Simulation summary

r²SCAN run on CdZn4Se3Te2 (space group Imm2), (010) surface, 4.2 Å film finished: ionization potential (IP) = 5.31 eV
vdW-DF-cx run on monoclinic scandium hafnium zirconium nitride (ScHf2Zr3N6) (space group C2/m, #12), (010) slab, slab thickness = 14.4 Å finished: workfunction = 2.54 eV
MACE-MPA-0 (machine-learned potential) run on monoclinic barium tin niobium oxide (BaSnNb2O8) (space group C2/m, #12) (remark: without LO-TO splitting) finished: highest-frequency Γ mode without LO–TO splitting = 847 cm⁻¹
r²SCAN run on intermetallic Au5CuBi4, (110) thin film, approximately 12 Å thick, with Sb on the outermost Bi sites finished: workfunction = 4.63 eV
rSCAN run on double perovskite TaScBa2O6 finished: theoretical band gap Eg = 3.58 eV [experiment: band gap 4.66 eV (powder, diffuse reflectance)]
r²SCAN run on tetragonal magnesium zinc oxide (Mg2ZnO3) (space group P42/mmc, #131), point defect Al(Zn), 1 out of 8 finished: unit cell dimension a = 5.569 Å, lattice parameter c = 5.569 Å, mean dopant-site bond length (CN = 4) = 1.789 Å, relative change in mean atomic volume = -0.431 %
r2SCAN+D3(BJ) run on monoclinic hafnium platinum sulfide (Hf4PtS10) (space group C2/m, #12) finished: hole effective mass (harmonic mean over directions) = 0.892 m0
HSE run on tetragonal intermetallic RuRh2Co (space group P4/mmm, #123) finished: theoretical band gap Eg = 0.00 eV
EAM (force field) run on Fe2Co2Ni (space group R3m) finished: G_VRH = 49.30 GPa, Young's modulus (Voigt–Reuss–Hill average) = 133.6 GPa, C11 = 265.9 GPa, C12 = 113.6 GPa, C13 = 81.70 GPa, C33 = 290.8 GPa
rVV10 run on epsilon-InSe, point defect Re(In) (site 1 of 2), Re doping level: 25% (remark: doubtful) finished: total magnetization of the cell = 0.272 μB, maximum local spin moment = 0.191 μB
GGA-PBEsol run on monoclinic Fe2YLaCGe2 (space group Cm, #8), neutral point defect V(Ge) (site 1 of 2), periodic cell with 28 atoms finished: mean density of states in a window of roughly ±0.4 eV centred on EF = 0.660 states/eV per atom, spin polarization around the Fermi energy = -7.06 %, total magnetization of the cell = 1.814 μB, maximum local spin moment = 1.269 μB
RS-DDH run on trigonal In8Se7S (space group P3m1, #156), neutral point defect V(Se) (site 2 of 7), periodic cell with 48 atoms finished: theoretical width of the largest electronic gap close to EF = 1.062 eV, theoretical HOMO-LUMO gap = 1.062 eV
r2SCAN+D3(BJ) run on Ba4SnGeBi4 (space group Cm) (remark: doubtful: it includes the strain energy of another functional's geometry) finished: E_form = -0.82 eV per atom
HSE run on tetragonal intermetallic FePt4Pd (101) (space group P4/mmm, #123), slab thickness = 10.6 Å finished: mean density of states in a window of roughly ±0.2 eV centred on EF = 0.469 states/eV per atom, spin polarization around the Fermi energy = -26.94 %, maximum local spin moment = 3.718 μB
r²SCAN run on orthorhombic intermetallic HfZr5In6 (space group Immm, #71) finished: E_form = -0.41 eV per atom
GGA-PBEsol run on MgZn5SSe5 (space group Pm), P substituting for Se (site 5 of 5), 1 in 10 finished: theoretical width of the largest electronic gap close to EF = 1.299 eV, theoretical HOMO-LUMO gap = 0.000 eV
HSE06+D3(BJ) run on tetragonal hafnium selenide (Hf3Se2) (space group I4/mmm, #139), 2D slab, 1L finished: theoretical band gap Eg = 0.00 eV
rVV10 run on monoclinic Ga6Te4SeS (space group Cm, #8), 2D slab, 1L (remark: doubtful) finished: ionization potential (IP) = 5.46 eV
WC run on TaCoCuAl (space group F-43m), (110) surface, 8.4 Å film (remark: doubtful: it includes the strain energy of another functional's geometry) finished: γ_surf = 2.52 J m⁻²
GGA-PBEsol run on trigonal intermetallic MnNi3Ga2 (10-10) (space group P-3m1, #164), slab thickness = 14.0 Å finished: ⟨dNN⟩ = 2.415 Å, z_max − z_min of the slab's atomic positions = 12.75 Å, shortest interatomic distance d_min = 2.317 Å
PET-OMat-S (machine-learned potential) run on orthorhombic Al6Mn, point defect Pt(Mn), 1 out of 6 finished: ΔE_sub = -1.16 eV
HSE06+D3 run on rhombohedral LaHCl2 (space group R3m, #160), 2D slab, 1L finished: geometric thickness (center to center of the outermost atoms) = 3.545 Å, unit cell dimension a = 4.029 Å
WC run on intermetallic Ti2ZnAl3, (100) thin film, roughly 8 angstroms thick, using the ordered phase's crystallographic axes, outermost aluminum atoms replaced by gallium finished: theoretical band gap Eg = 0.00 eV
HSE run on HfCo6Zn5, (010) film, about 12 Å thick ({110} on the underlying cubic axes) (remark: doubtful: a missing or small moment may come from starting with too little spin, or none) finished: workfunction = 4.58 eV
HSE run on wurtzite-stannite ZnAg2GeS4, point defect Hg(Zn), 1 out of 4 (remark: doubtful: it includes the strain energy of another functional's geometry) finished: ΔE_sub = 1.38 eV
r²SCAN run on orthorhombic Cu2GeS2Te (100) (space group Imm2, #44), slab thickness = 5.9 Å finished: theoretical band gap Eg = 0.00 eV
r²SCAN run on monoclinic Ni6Pt2Ge3Si5 (space group Pm, #6), neutral point defect V(Ni) (site 4 of 6), periodic cell with 32 atoms finished: mean density of states in a window of roughly ±0.4 eV centred on EF = 0.311 states/eV per atom
SG4 run on tetragonal intermetallic LaNb2Al4 (100) (space group I4/mmm, #139), slab thickness = 14.0 Å (remark: doubtful: it includes the strain energy of another functional's geometry) finished: γ_surf = 1.79 J m⁻²
SevenNet-l3i5 (machine-learned potential) run on hexagonal lanthanum zinc aluminum silicide (La3ZnAl3Si2) (space group P-62m, #189) finished: G_VRH = 21.04 GPa, Young's modulus (Voigt–Reuss–Hill average) = 57.04 GPa, C11 = 76.25 GPa, C12 = 52.30 GPa, C13 = 59.72 GPa, C33 = 116.0 GPa
r²SCAN run on Hf3ZrIn3 (space group P63/m), neutral Zr interstitial, 28-atom cell finished: mean density of states in a window of roughly ±0.4 eV centred on EF = 0.671 states/eV per atom
DD-r2SCANH run on tetragonal silver aluminum fluoride (Ag2AlF5) (space group I4mm, #107) finished: theoretical band gap Eg = 5.30 eV
GGA-PBEsol run on monoclinic barium lanthanum niobium oxide (Ba2LaNbO6) (space group C2/m, #12), point defect Lu(La), 1 out of 4 finished: unit cell dimension a = 10.39 Å, cell length b = 6.006 Å, lattice parameter c = 6.073 Å, mean dopant-site bond length (CN = 6) = 2.234 Å, relative change in mean atomic volume = -2.026 %